| Formula | Space group | Case | Theory | Remark | Result | observed |
|---|---|---|---|---|---|---|
| Ba2ZrSnO6 | No. 123 | - | r²SCAN | - | computed Eg (direct) 3.381 eV | BaZr0.5Sn0.5O3 (alloy, Pm-3m): band gap 4.2 eV (UV-vis diffuse reflectance at room temperature) |
| spinel Y2CdS4 | - | under biaxial strain of -0.5% in the (001) plane | GGA-PBEsol | - | cell volume per atom 25 Å^3/atom | - |
| BaSrHf2O6 | No. 123 | ε_biax = +3% in the (001) plane, all other strains zero | GGA-PBEsol | - | computed Eg (direct) 3.660 eV | - |
| SiO2 | No. 180 | under biaxial strain of -1.2% in the (10-10) plane | optB88-vdW | - | E(ε) − E(0) 2.277 meV per atom; direction-averaged in-plane stress σip (positive for tension) -2.178 GPa | - |
| B2 NiMn | No. 221 | 10 GPa | MS2 | - | magnetic moment 2.3 μ_B/atom | - |
| BiSbO4 | No. 65 | ε_biax = +1.6% in the (001) plane, all other strains zero | LDA | - | effective mass of electrons 0.36 m₀ | - |
| TiVO4 | I-4m2 | +3.6% uniaxial strain along [001], other dimensions held | GGA-PBEsol | - | density of electronic states g(E) within roughly 0.2 eV on either side of the Fermi level 0.564 states/eV per atom; spin polarization near EF 98.06 %; largest on-site spin moment 0.970 μ_B | - |
| VBr2 | No. 164 | - | PET-OMat-S+D3(BJ) (machine-learned potential) | not the ground state | stiffness matrix element C44 11.47 GPa; ν (Hill average) 0.230 | - |
| ordered GaP0.5As0.5 | No. 156 | under biaxial strain of -3% in the (10-10) plane | GGA-PBEsol | - | E(ε) − E(0) 21.71 meV per atom; direction-averaged in-plane stress σip (positive for tension) -5.482 GPa | - |
| Al3P2As | No. 156 | at the lattice parameters of Ga3P2As | revPBE+D3(BJ) | - | computed VBM–CBM gap 1.3 eV | - |
| Na2YAuBr6 | No. 225 | - | GGA-PBE | - | cell volume per atom 35 Å^3/atom | - |
| TaNbV2O10 | No. 6 | - | PET-OMAD-S (machine-learned potential) | without LO-TO splitting | highest-frequency Γ mode without LO–TO splitting 986 cm⁻¹ | - |
| AlB5N6 | P-6m2 | - | PBE+D3(BJ) | - | cell length a 2.643 Å; unit cell dimension c 20.22 Å; theoretical density 2.241 g/cc; mean NN distance 1.526 Å | - |
| K2AgNbS4 | Fddd | - | GGA-PBE | doubtful | effective mass of electrons 2.37 m₀ | - |
| MgO | - | 20 GPa | r²SCAN | - | one-third of the trace of the high-frequency dielectric tensor 2.926; polarization-averaged long-wavelength refractive index 1.711; optical birefringence (extraordinary minus ordinary) 0.000 | MgO (Fm-3m) at ambient pressure: refractive index 1.735 (at 589 nm); MgO (rocksalt, Fm-3m) at ambient pressure: electronic permittivity 2.94 |
| Sb3In2 | No. 164 | - | LDA | - | computed VBM–CBM gap 0.0 eV | - |
| thiospinel FeNi2S4 | - | - | GGA-PBE | - | density of electronic states g(E) within roughly 0.4 eV on either side of the Fermi level 0.546 states/eV per atom | - |
| bcc Ba | - | - | r2SCAN+D4 | - | stiffness matrix element C44 9.47 GPa; ν (Hill average) 0.210; polycrystalline longitudinal sound velocity 2.193 km/s; transverse acoustic velocity vT in polycrystalline form 1.329 km/s; Debye temperature from elastic constants 108.9 K | C44 10 GPa (bcc), Poisson's ratio 0.28 (A2, 298 K), longitudinal speed of sound 2080 m/s (bcc, 293 K), transverse speed of sound 1.28 km/s, Debye temperature 110 K (low temperature) |
| GeSi7 | Pm | - | LDA | - | computed Eg (direct) 0.264 eV | - |
| Sr2HgCrS4 | No. 123 | - | GGA-PBEsol | - | cell length a 4.530 Å; unit cell dimension c 10.42 Å; theoretical density 4.317 g/cc; mean NN distance 2.480 Å; shortest Cr–X distance (X in the first shell) 2.265 Å; longest center-to-vertex distance in the Cr coordination polyhedron 2.265 Å | - |
| SnSSe | - | 2D slab | r²SCAN | - | computed Eg (direct) 1.308 eV | - |
| WMoTe4 | P-6m2 | - | PBE+D3(BJ) | doubtful | one-third of the trace of the high-frequency dielectric tensor 17.44; polarization-averaged long-wavelength refractive index 4.176 | - |
| YAl5N6 | No. 10 | - | GGA-PBEsol | - | theoretical density 4.538 g/cc; mean NN distance 2.038 Å; cell length a 5.171 Å; b lattice parameter 2.983 Å; unit cell dimension c 7.304 Å; conventional-cell β 90.15 deg | - |
| MnFePd2 | Pmmm | - | GGA-PBE | not the ground state | ΔHf -0.1 eV per atom | - |